Simulation summary

[HSE06+D3(BJ)] NbMoSe4 (Pm): theoretical energy band gap = 0.0 eV
[DFT-r2SCAN] GdSBr (P4/nmm): theoretical energy band gap = 1.3 eV
[r2SCAN+rVV10] Sb2Sc2Se3Te3 (R3m): theoretical energy band gap = 0.6 eV
[TM] Cu3GeO4 (I-42m): theoretical energy band gap = 0.0 eV
[DFT-HSE06] Zn3Mg3Se2Te4 (Cm), same cell size and shape as Cd3Mg3Se2Te4: theoretical energy band gap = 2.0 eV
[GW (G₀W₀@PBEsol)] Ag2PbSiO4 (I-4), under 4 GPa: theoretical energy band gap = 2.1 eV
[DFT-r2SCAN] Fe2PtAlC (P4/mmm): theoretical energy band gap = 0.0 eV
[HSE03] ZrCr2MnO8 (Cm), same cell size and shape as TiCr2MnO8: theoretical energy band gap = 1.4 eV
[HLE16] carbon dioxide (P42/mnm), under 1 GPa: theoretical energy band gap = 8.1 eV
[DFT-HSE06] FeRhO4 (I41md) (remark: doubtful): theoretical energy band gap = 1.4 eV
[HSEsol] NbRu2Zn (Fm-3m): theoretical energy band gap = 0.0 eV
[PBEsol+DMFT] PdCuBiSeS (Cmc21): theoretical energy band gap = 0.0 eV
[MGGAC] Hg2ZnTe3 (P-3m1): theoretical energy band gap = 0.0 eV
[DFT-HSE06] cubic silver(I) phosphate: theoretical energy band gap = 1.8 eV
[DFT-HSE06] ScGe2SbTe5 (P3m1), under 2 GPa: theoretical energy band gap = 0.5 eV
[DFT-HSE06] InGaAlTe4 (P-421m), ordered P-4 structure with 33% unlike-atom pairs: theoretical energy band gap = 0.0 eV
[PBEsol+DMFT] Mn2AlB2 MAB phase (Cmmm), +1.2% biaxial strain in the (001) plane: theoretical energy band gap = 0.0 eV; vs lab value: unstrained Mn2AlB2 (Cmmm): band gap = 0 eV (metallic, no gap)
[r2SCANh] alpha-PbO2-type GeO2 (Pbcn), -1% biaxial strain in the (010) plane: theoretical energy band gap = 4.0 eV; vs lab value: unstrained GeO2 (rutile, P42/mnm): band gap = 4.68 eV (10 K, optical absorption)
[B3LYP] PbCd3SeTe3 (Pmm2), +0.5% biaxial strain parallel to (001): theoretical energy band gap = 2.1 eV
[DFT-HSE06] Tl3WO3F3 (R3), under 2 GPa: theoretical energy band gap = 4.2 eV
[optB88-vdW] NbMo3S7Se (Cm): theoretical energy band gap = 0.0 eV
[BLYP] Na2FeBr4 (Cmmm), moments aligned in the same direction: theoretical energy band gap = 0.0 eV
[DFT-r2SCAN] Ga3BAs4 (Cm): theoretical energy band gap = 0.7 eV
[sX-LDA] Ba2HgMoO6 (Fm-3m): theoretical energy band gap = 3.4 eV